DFT results

Heusler SnNi$_{2}$Sc [No. 225] by MACE-MPA-0 (machine-learned potential) => volume 15.3 Å³ per atom [observed: volume 15.10 Å³/atom (diffraction)]
GaB$_{2}$P$_{3}$ [No. 156] by PBEsol => volume 14.1 Å³ per atom
rock salt copper(I) bromide by PET-OMAD-S (machine-learned potential) => volume 18.2 Å³ per atom [observed: CuBr (F-43m): volume 23.09 Å³/atom (diffraction)]
Zr$_{2}$Li$_{5}$ [No. 166] by r²SCAN => volume 20.1 Å³ per atom
L12 Cu$_{3}$Pd, +1.6% (001) biaxial strain by optB86b-vdW => volume 12.7 Å³ per atom [observed: unstrained Cu3Pd (Pm-3m): volume 12.56 Å³/atom (diffraction)]
Li$_{2}$YB$_{2}$C [No. 139] by PET-OMat-S (machine-learned potential) => volume 12.8 Å³ per atom
2H-CuInO2 [P63/mmc], at 4 GPa by PET-MAD-S 1.6+D3(BJ) (machine-learned potential) => volume 13.1 Å³ per atom [observed: CuInO2 (R-3m) at ambient pressure: volume 13.60 Å³/atom (diffraction)]
AgSb [No. 187] by r²SCAN => volume 23.1 Å³ per atom
Al$_{2}$GaP$_{2}$As [No. 119] by LDA => volume 20.6 Å³ per atom
Tl$_{3}$Lu [No. 221] by LDA => volume 23.8 Å³ per atom [observed: volume 25.18 Å³/atom (diffraction)]
GaAl2N3 [I-4m2] by PBE => volume 11.0 Å³ per atom
ordered K$_{1.75}$Li$_{0.25}$S [No. 215] by PET-OMAD-S (machine-learned potential) => volume 30.9 Å³ per atom
Ge3Si [P-4m2], +1.5% uniaxial strain along [001] by PBEsol => volume 22.1 Å³ per atom
tetragonal calcium carbide by PET-OMAD-S (machine-learned potential) => volume 15.4 Å³ per atom [observed: CaC2 (P-1): volume 16.32 Å³/atom (diffraction)]
K$_{2}$PdBr$_{4}$ (potassium tetrabromopalladate(II)) [No. 123], uniaxial strain ε = +1% along [001] by SevenNet-l3i5 (machine-learned potential) => volume 36.4 Å³ per atom [observed: unstrained K2PdBr4 (P4/mmm): volume 33.79 Å³/atom (diffraction)]
Au (gold), at a pressure of 1.5 GPa by PBE => volume 17.7 Å³ per atom [observed: Au (Fm-3m) at ambient pressure: volume 16.96 Å³/atom (diffraction)]